Simulation summary

SiGe (P63mc), -0.5% biaxial strain in the (10-10) plane by PET-MAD-S 1.6 (machine-learned potential) → volume 21.3 Å³ per atom
ZrRh2Ni (P4/mmm) by HSE06 → volume 14.3 Å³ per atom
MoPt₃ (I4/mmm) by HSE06 → volume 15.0 Å³ per atom
ordered Cs₀.₅K₀.₅O (C2/c) by SCAN → volume 22.7 Å³ per atom
Na₂AgAuTe₂ (P6̄m2) by WC → volume 26.0 Å³ per atom
Mg2ScWS5O (P1) by HSE06 → volume 18.4 Å³ per atom
Ti₂VPd₃Ge₃ (Amm2) by PBEsol (remark: not the ground state; doubtful) → volume 15.0 Å³ per atom
Mg3GeTe4 (I-42m) by PBEsol → volume 34.3 Å³ per atom
In4Te2SeS (R3m) by r2SCAN+rVV10 → volume 31.6 Å³ per atom
MgAu2Al (Fm-3m) by SCAN → volume 16.0 Å³ per atom
ordered InSb₀.₂₅P₀.₇₅ (Cm) by PET-MAD-S 1.6 (machine-learned potential) → volume 27.8 Å³ per atom
Ag₂TeI₄ (I4/m) by r2SCAN+D3(BJ)-ATM → volume 35.7 Å³ per atom
L12 Pt₃Ag, -1% uniaxial strain along [110] by EAM (force field) → volume 15.0 Å³ per atom; vs experiment: unstrained Pt3Ag (Pm-3m): volume = 14.83 Å³/atom (diffraction)
In₂SbTe (P4/mmm) by PBEsol → volume 28.2 Å³ per atom
Sc₃Bi₂ (R3̄m) by LDA → volume 25.4 Å³ per atom
KLi₂P (Fm3̄m) by MN15 → volume 18.3 Å³ per atom